[r2SCAN+SOC] Pd5ScTe (P4/mmm, no. 123), I(Te) center, 1-in-4 replacement: average DOS within approximately ±0.4 eV of the Fermi level = 0.392 states/eV per atom
[r²SCAN] L21 Fe2MnSi, Cr(Si) center, 1-in-8 replacement (remark: doubtful): average DOS within approximately ±0.4 eV of the Fermi level = 0.644 states/eV per atom, spin polarization near EF = 77.41 %, net spin magnetic moment per cell = 26 μ_B, maximum site-projected spin moment = 3.068 μ_B
[GGA-PBEsol] SnNiPd2 (P4/mmm, no. 123) (remark: doubtful: the average over energy may be far from the value at the Fermi level itself, and can even change the other way): average DOS within approximately ±0.4 eV of the Fermi level = 0.662 states/eV per atom
[r2SCAN+SOC] Mo2Ti3Si3C8 (P3m1, no. 156), Ga(Si) center (site 1 of 3), 11.1% Ga doping: average DOS within approximately ±0.4 eV of the Fermi level = 0.323 states/eV per atom
[GGA-PBEsol] Mo7W5 (P2/m, no. 10), vanadium-for-Mo substitution (site 4 of 4), 1-in-14 replacement: average DOS within approximately ±0.4 eV of the Fermi level = 0.544 states/eV per atom
[r2SCAN+rVV10] CdI2-type PdTe2, Br(Te) center, 1-in-18 replacement: average DOS within approximately ±0.4 eV of the Fermi level = 0.453 states/eV per atom
[r2SCAN+SOC] HfScP2 (I4_1/amd, no. 141): average DOS within approximately ±0.4 eV of the Fermi level = 0.310 states/eV per atom
[rev-vdW-DF2] Ag2Au3Sr (P6/mmm, no. 191), neutral V(Au) center, 36-atom host supercell: average DOS within approximately ±0.4 eV of the Fermi level = 0.367 states/eV per atom
[TM] Mg2Pb (Fm-3m), Ag substituting for Mg, 1 in 16: average DOS within approximately ±0.4 eV of the Fermi level = 0.171 states/eV per atom
[WC] Zn4Ag8Sc (C2/m, no. 12): average DOS within approximately ±0.4 eV of the Fermi level = 0.442 states/eV per atom
[GAM] Ga4NiSc (P2_1/m, no. 11), In(Ga) center (2-fold site), 1-in-16 replacement: average DOS within approximately ±0.4 eV of the Fermi level = 0.327 states/eV per atom
[HISS] Rh6YSi4 (P-6m2, no. 187), Fe(Rh) center (4-fold site), 1-in-18 replacement: average DOS within approximately ±0.4 eV of the Fermi level = 0.246 states/eV per atom
[HSE] NiRu3Sc2 (R-3m, no. 166), neutral O(i) center, 24-atom host supercell: average DOS within approximately ±0.4 eV of the Fermi level = 0.492 states/eV per atom
[BEEF-vdW] FeCuSb (R3m, no. 160): average DOS within approximately ±0.4 eV of the Fermi level = 0.608 states/eV per atom, spin polarization near EF = -17.57 %, maximum site-projected spin moment = 2.588 μ_B; vs experimental value: FeCuSb (P4/nmm): ordered moment = 1.5 μB (for Fe, neutron powder diffraction)
[HSE] Ru2LaSi2N (I4/mmm, no. 139), Ge(Si) center, 10% Ge doping: average DOS within approximately ±0.4 eV of the Fermi level = 0.180 states/eV per atom
[LDA] PtCaP (P-6m2, no. 187): average DOS within approximately ±0.4 eV of the Fermi level = 0.410 states/eV per atom
[LDA] Zn5AgPd4 (P4/mmm, no. 123): average DOS within approximately ±0.4 eV of the Fermi level = 0.261 states/eV per atom
[r2SCAN+SOC] Zn2ZrSc (P4/mmm, no. 123), neutral V(Sc) center, 32-atom host supercell: average DOS within approximately ±0.4 eV of the Fermi level = 0.784 states/eV per atom
[r²SCAN] Pd2Co5Fe3 (P3m1, no. 156): average DOS within approximately ±0.4 eV of the Fermi level = 0.967 states/eV per atom, spin polarization near EF = -72.43 %, maximum site-projected spin moment = 2.878 μ_B
[r²SCAN] Ta15MoSi8 (Imm2): average DOS within approximately ±0.4 eV of the Fermi level = 0.564 states/eV per atom
[GGA-PBEsol] CoAgCu5 (P1): average DOS within approximately ±0.4 eV of the Fermi level = 0.659 states/eV per atom, maximum site-projected spin moment = 1.491 μ_B
[LDA] Cu4IrHf (F-43m, no. 216), neutral H(i) center, 24-atom host supercell: average DOS within approximately ±0.4 eV of the Fermi level = 0.543 states/eV per atom
[r²SCAN] InZn3Hf2 (Fmmm, no. 69), neutral V(Zn) center (next to 6 Hf, 1 In and 4 Zn), 36-atom host supercell: average DOS within approximately ±0.4 eV of the Fermi level = 0.470 states/eV per atom
[GAM] V2Ti4C3N3 (P3m1, no. 156), neutral C(i) center, 48-atom host supercell: average DOS within approximately ±0.4 eV of the Fermi level = 0.437 states/eV per atom